With r2SCAN, we obtain for GeTe2 (Pbcn) (+2.25% shear strain between [100] and [001]) a strain-induced change in total energy of 1.184 meV per atom and a shear stress τ of 0.547 GPa.
With HSE06, we obtain for K₂CuAuO₄ (Amm2, #38) a density ρ of 4.453 g/cm^3, an average nearest-neighbor distance ⟨dNN⟩ of 2.058 Å, a c-axis length of 11.79 Å and an average first-shell bond length around the K site of 2.916 Å.
Calculations on CaHfCu2 (P4/mmm) with PBEsol yield a ⟨ρλ⟩ (orientational average) of 13.62 10⁻¹⁶ Ω m², an in-plane ρλ product of 10.48 10⁻¹⁶ Ω m², a ρλ figure of merit for c-axis transport of 33.94 10⁻¹⁶ Ω m², a VRH Poisson's ratio of 0.294, a longitudinal sound velocity vl (polycrystalline) of 4.007 km/s and a polycrystalline transverse sound velocity of 2.163 km/s.
Calculations on Zn₄SiGeO₈ (F4̄3m, #216) with r2SCAN yield a hole conductivity effective mass (directional harmonic mean) of 1.201 m₀.
Calculations on FrCsAgAlCl₆ (F4̄3m, #216) with N12-SX yield a calculated band gap of 3.63 eV.
With PBEsol, we obtain for CsZnTlF₄ (I4mm, #107) (remark: without LO-TO splitting) a highest Γ-point phonon frequency of 391 cm^-1.
With PBEsol, we obtain for W₃TiV₂C₆ (P3m1, #156) (remark: without LO-TO splitting) a highest Γ-point phonon frequency of 719 cm^-1.
Calculations on Cd₂ZnSeSTe (Imm2, #44) with PET-OMAD-S+D3(BJ) (machine-learned potential) yield a cell volume per atom of 25.9 Å³/atom.
Calculations on Ag₂Al₂TeSe₃ (C2, #5) with evGW0@r2SCAN yield a calculated direct band gap of 2.362 eV.
Calculations on La2CN2O2 (P-3m1) with LDA yield a mean clamped-ion dielectric constant of 4.270, an isotropically averaged refractive index n(λ → ∞) of 2.066 and a linear birefringence (e-ray index minus o-ray index) of 0.310.
Calculations on Sr₂AgO₂I (R3̄m, #166) (with the lattice vectors of Sr₂AgO₂Br) with r2SCAN yield a calculated band gap of 3.13 eV.
Calculations on rock-salt SrO (Fm-3m) with LDA yield a cell volume per atom of 16.2 Å³/atom. When it is measured, the volume is 14.99 Å³/atom (diffraction).
With HSE06, we obtain for CuScSiTe₄ (I4̄, #82) an electron band mass of 0.80 m₀.
Calculations on MgZn₂SeTe₂ (P3m1, #156) (uniaxially strained by +2.4% along [0001]) with PBEsol (remark: without LO-TO splitting) yield a highest Γ-point phonon frequency of 300 cm^-1.
With PBEsol, we obtain for In₃GaTe₄ (Cmcm, #63) a minimum optical phonon frequency ω_min at the Γ point (imaginary modes negative) of -50.99 cm^-1.
With HSE06, we obtain for Sr₃Y₄O₉ (R3, #146) a calculated band gap of 5.21 eV.
Calculations on PbZn₄SSe₄ (R3m, #160) with GW (G0W0@PBE) yield a calculated direct band gap of 1.579 eV.
With PBEsol, we obtain for Zr₃C₂As (P6₃/mmc, #194) a formation energy of -1.04 eV per atom.
With SOGGA, we obtain for HfZnIn₂ (C2/m, #12) a N(E) within ~0.4 eV of EF of 0.317 states/eV per atom.
Calculations on AgCuHgSiSe₄ (I4̄, #82) with SCAN0 yield a cell volume per atom of 23.7 Å³/atom.
With HSE06, we obtain for BaRu₂GeP (I4mm, #107) a formation energy of -0.84 eV per atom.
Calculations on InB3N4 (Cm) with r2SCAN+rVV10 (remark: doubtful) yield a hole conductivity effective mass (directional harmonic mean) of 0.692 m₀.
With SCAN, we obtain for VSi (P2₁3, #198) a N(E) within ~0.2 eV of EF of 0.444 states/eV per atom.
Calculations on InGa (P4/mmm, #123) with PBEsol yield a N(E) within ~0.2 eV of EF of 0.405 states/eV per atom, a Voigt–Reuss–Hill shear modulus of 7.50 GPa, a Hill Young's modulus EH of 21.45 GPa, a single-crystal elastic constant C11 of 59.50 GPa, a single-crystal elastic constant C12 of 47.17 GPa and a single-crystal elastic constant C13 of 45.65 GPa.
With r2SCAN, we obtain for Ga₂SeTe₂ (Imm2, #44) (+3% biaxial (001) strain at constant perpendicular cell length) a minimum optical phonon frequency ω_min at the Γ point (imaginary modes negative) of 50.08 cm^-1, a mean clamped-ion dielectric constant of 7.929 and an isotropically averaged refractive index n(λ → ∞) of 2.816.
With PET-MAD-S 1.6 (machine-learned potential), we obtain for WAg₂Cu (Pmmm, #47) a minimum optical phonon frequency ω_min at the Γ point (imaginary modes negative) of 46.12 cm^-1.
Calculations on WRu3 (P63/mmc) with PBEsol yield a cell volume per atom of 13.9 Å³/atom.
With PBEsol, we obtain for Na3GaP2O8 (C2/m) (on the lattice of Na3InP2O8) an εs of 14.2.
With r2SCAN, we obtain for Hf₃ZrO₈ (P2/m, #10) a cell volume per atom of 12.5 Å³/atom.
With PET-MAD-S 1.6 (machine-learned potential), we obtain for Ga₃Al₃As₂Sb₄ (P3m1, #156) a single-crystal elastic constant C44 of 25.72 GPa, a VRH Poisson's ratio of 0.259, a calculated Vickers hardness (empirical relation) of 4.682 GPa, a longitudinal sound velocity vl (polycrystalline) of 4.497 km/s, a polycrystalline transverse sound velocity of 2.564 km/s and a θD from elastic constants of 282.1 K.
Calculations on Cd₂AsP₃ (C2, #5) with PBEsol yield a Voigt–Reuss–Hill shear modulus of 25.87 GPa, a Hill Young's modulus EH of 66.41 GPa, a highest Γ-point phonon frequency of the simulation cell of 441.4 cm^-1, an enthalpy of mixing ΔH_mix from the I4122 end members CdAs₂ and CdP₂ of 10.94 meV per atom, a VRH Poisson's ratio of 0.283 and a longitudinal sound velocity vl (polycrystalline) of 4.200 km/s.
With HSE06, we obtain for Hf₂TiRu₃Fe₃Ge₃ (Imm2, #44) a calculated direct band gap of 1.362 eV.